trigonal Zn3BeS4 [P3m1, No. 156]
functional: PBEsol
elastic-constant Debye temperature TD: 396.8 K

trigonal palladium thiophosphate (Pd3P2S8) [P-3m1, No. 164], [1-100] axis strained by +3%, remaining dimensions unchanged
functional: PBE+D3(BJ)
lowest optical phonon frequency at Γ (imaginary shown as negative): 76.28 1/cm
direction-averaged optical dielectric constant: 6.975
direction-averaged n(0): 2.641

InGaNAs [P3m1], +2.4% uniaxial strain along [1-100]
functional: PET-OMat-S (machine-learned potential)
mean atomic volume: 19.6 Å³/atom

tetragonal Al5CoW2 [P4/mmm, No. 123], +1.5% [100] uniaxial strain
functional: EAM (force field)
mean atomic volume: 16.1 Å³/atom

monoclinic sodium chromium oxide (NaCrO2) [C2/m, No. 12]
functional: PBEsol
harmonic mean of the directional hole effective masses: 2.313 m_e
maximum atom-resolved spin moment: 2.682 μB

orthorhombic bismuth sulphide (Bi2S3) [Pnma, No. 62], +2% [010] uniaxial strain
functional: PBE+D3(BJ)
mean atomic volume: 24.4 Å³/atom
lab value: unstrained Bi2S3 (Pnma): volume 24.91 Å³/atom (diffraction)

monoclinic ordered Hf0.25Zr0.5Ti0.25O2 [Cm, No. 8], +2.25% [100] uniaxial strain
functional: PBE
E(ε) − E(0): 2.151 meV atom⁻¹
uniaxial stress (tension positive): 2.276 GPa

rhombohedral Ga4NAsSb2 [R3m, No. 160]
functional: LDA
cell parameter a: 3.936 Å
c lattice constant: 39.40 Å
mass density: 5.763 g/cm³
average nearest-neighbor distance ⟨dNN⟩: 2.307 Å